With DFT-LDA, we obtain for tetragonal AgZn (P4/mmm) a volume of 14.5 Å³/atom. In the lab, AgZn (Pm-3m) shows a volume of 15.72 Å³/atom (diffraction). With HSE, we obtain for monoclinic ZrSn2N4 (Pm) a calculated band gap of 1.84 eV. Calculations on orthorhombic Fe6Co5Ni (Pmmm) with vdW-DF-cx yield a density of states within about 0.4 eV of the Fermi level of 0.894 states/eV per atom, a spin polarisation near the Fermi level of -63.66 % and a largest spin moment on one atom of 2.802 μB. With PET-OMat-S (machine-learned potential), we obtain for cubic ScPtSb (F-43m) (using the ScNiSb cell parameters) a shear modulus (Hill average) of 71.15 GPa, a Young's modulus (Hill average) of 191.8 GPa, an elastic constant C11 of 288.0 GPa, an elastic constant C12 of 171.1 GPa, an elastic constant C44 of 81.13 GPa and a Poisson's ratio (Hill average) of 0.348. With PBE+D3(BJ), we obtain for alpha-Bi2SeO5 (-0.8% equibiaxial strain in (001)) a longest distance from Se to its first shell of neighbours of 1.747 Å and a strain normal to the (001) plane of 0.453 %. With GGA-PBEsol, we obtain for tetragonal IrRhAl2 (P4/mmm) (+2% equibiaxial strain in (001)) a lowest optical phonon at the zone centre (negative if imaginary) of 119.7 cm⁻¹. Calculations on YPtAl (P-62m) with r²SCAN yield a formation energy of -1.23 eV/atom. With MACE-MPA-0 (machine-learned potential), we obtain for rhombohedral Mn2Co4GaGe (R-3m) a formation energy of -0.26 eV/atom.